Calculated properties

With PBEsol, we obtain for rhombohedral MgSnO3 [R3c] (at a pressure of 5 GPa) an atomic volume of 11 Å³ per atom.
Experiment gives unstrained CaH2O2 (P-3m1) a volume of 11.04 Å³/atom (diffraction). With PBE+D3(BJ), we obtain for CaH2O2 [P-3m1] (+1.5% biaxial strain in the (0001) plane) an atomic volume of 11 Å³ per atom.
With PBEsol, we obtain for FePdAs2Se2 [P21] an atomic volume of 17 Å³ per atom.
Calculations on MgGeN2 [P3m1] (+1.6% uniaxial strain along [0001]) with PET-OMat-S (machine-learned potential) yield an atomic volume of 12 Å³ per atom.
Calculations on trigonal InAlN2 [P3m1] (uniaxially strained by -1% along [0001]) with PBEsol yield an atomic volume of 13 Å³ per atom.
With PET-OMAD-S (machine-learned potential), we obtain for monoclinic Ga4PAs3 [Pm] an atomic volume of 22 Å³ per atom.
With CHGNet 0.3.0+D3(BJ) (machine-learned potential), we obtain for GeSiN2O [Cm] (+2% biaxial strain in the (001) plane) an atomic volume of 13 Å³ per atom.
Calculations on KAg4In6 [P-6m2] with LAK yield an atomic volume of 27 Å³ per atom.
Calculations on orthorhombic In4N3As [Amm2] (+1% equibiaxial strain in (010)) with GFN1-xTB (tight binding) yield an atomic volume of 20 Å³ per atom.
Calculations on orthorhombic NdNiCd4 [Cmcm] with PBE yield an atomic volume of 22 Å³ per atom.
Calculations on TiPtSe4 [P2/m] (at 2 GPa) with r2SCAN+D3(BJ) yield an atomic volume of 21 Å³ per atom.
Calculations on tetragonal PbSiGe2 [P-4m2] (-1% equibiaxial strain in (001)) with LDA yield an atomic volume of 24 Å³ per atom.
Measurements on unstrained BN (P63/mmc) find a volume of 9.04 Å³/atom (diffraction). Calculations on hexagonal BN (uniaxially strained by -2.4% along [11-20]) with GFN1-xTB (tight binding) yield an atomic volume of 9 Å³ per atom.
As measured, NbN (P63/mmc) has a volume of 10.55 Å³/atom (diffraction). With PBE, we obtain for δ′-NbN [P63/mmc] (relaxed from the NiAs structure type) an atomic volume of 11 Å³ per atom.
With MACE-MPA-0 (machine-learned potential), we obtain for monoclinic Li4Cl3Br [C2/m] (+1.5% equibiaxial strain in (001)) an atomic volume of 19 Å³ per atom.
With PBEsol, we obtain for rhombohedral Cd2STe [R3m] an atomic volume of 29 Å³ per atom.